DFT results

We ran r²SCAN on Cu₄Au (No. 87) and found that its V/N is 12.7 Å3/atom.
When Au₇Ga (No. 225) is calculated with r²SCAN, the V/N is 17.4 Å3/atom.
We ran r²SCAN+rVV10 on C₆H₁₃NO₄ (No. 13) and found that its V/N is 8.7 Å3/atom. In experiments on it, the volume is 9.75 Å³/atom (298 K, diffraction).
When Pd₂Au₃Sn₂ (No. 12) is calculated with r²SCAN, the V/N is 18.3 Å3/atom.
We ran r²SCAN on TlSc₅S₈ (No. 12) and found that its V/N is 22.5 Å3/atom.
When TbFe₆Sn₆ (No. 63) is calculated with r²SCAN, the V/N is 17.5 Å3/atom. Experiment gives it a volume of 17.22 Å³/atom (diffraction).
We ran r²SCAN on SrMoO₃(HAsO₄)·H₂O (No. 15) and found that its V/N is 12.2 Å3/atom.
We ran r²SCAN+rVV10 on Sr₃SeS₂ (No. 71) and found that its V/N is 28.3 Å3/atom.
We ran r²SCAN on HfTi₃N (No. 31) and found that its V/N is 15.6 Å3/atom.
We ran r²SCAN on CrB₂O₆ (No. 72) and found that its V/N is 10.6 Å3/atom.
We ran r²SCAN on PdPt₂Au₈ (No. 12) and found that its V/N is 16.8 Å3/atom.
When LaZn₂Al₂ (No. 139) is calculated with r²SCAN, the V/N is 19.8 Å3/atom. Experimentally, it has a volume of 20.29 Å³/atom (diffraction).
We ran r²SCAN+rVV10 on C16H10F4I2N6O2 (P-1) and found that its V/N is 11.5 Å3/atom. Experiment gives C16H10F4I2N6O2 (P-1) a volume of 12.45 Å³/atom (293 K, diffraction).
When Fe14CoSi (Cmmm) is calculated with r²SCAN, the V/N is 11.6 Å3/atom.
We ran r²SCAN on SrMgTiPt₂ (No. 119) and found that its V/N is 21.1 Å3/atom.
When HfPd4Zn3 (Pmma) is calculated with r²SCAN, the V/N is 15.0 Å3/atom.
We ran r²SCAN+U on Na2Mn2O3 (P43212) and found that its V/N is 13.5 Å3/atom. When Na2Mn2O3 (P43212) is measured, the volume is 13.95 Å³/atom (293 K, diffraction).
When Y₄Sb₃S (No. 65) is calculated with r²SCAN+rVV10, the V/N is 27.4 Å3/atom.
When ScZr₂AlC (No. 123) is calculated with r²SCAN, the V/N is 18.3 Å3/atom.
We ran r²SCAN on Sc₂HfZnN (No. 123) and found that its V/N is 16.7 Å3/atom.
We ran r²SCAN+rVV10 on ordered NaI₀.₅Cl₀.₅ (No. 166) and found that its V/N is 27.0 Å3/atom.
We ran r²SCAN on FrIrTeO₆ (No. 74) and found that its V/N is 14.7 Å3/atom.
When Sc₃Al (No. 194) is calculated with r²SCAN, the V/N is 21.8 Å3/atom.
We ran r²SCAN on Ti2V2Rh (I4/mmm) and found that its V/N is 14.6 Å3/atom.
We ran r²SCAN on MnRh5Zn4 (P4/mmm) and found that its V/N is 13.4 Å3/atom.
When HfNi₄Ga (No. 216) is calculated with r²SCAN, the V/N is 12.6 Å3/atom.
We ran r²SCAN on Sr₃CaIr₂O₉ (No. 14) and found that its V/N is 13.2 Å3/atom. Experimentally, Sr3CaIr2O9 (P21/c) has a volume of 13.20 Å³/atom (300 K, diffraction).
When BaAu₂Bi₂ (No. 139) is calculated with r²SCAN+rVV10, the V/N is 28.5 Å3/atom.
We ran r²SCAN+rVV10 on Nb₂IrSe₆ (No. 12) and found that its V/N is 22.2 Å3/atom.
When EuCuW2O8 (P-1) is calculated with r²SCAN+U, the V/N is 13.2 Å3/atom.
When EuThGe₂O₇ (No. 5) is calculated with r²SCAN, the V/N is 15.6 Å3/atom.
We ran r²SCAN+rVV10 on La₂NF₂ (No. 164) and found that its V/N is 16.9 Å3/atom.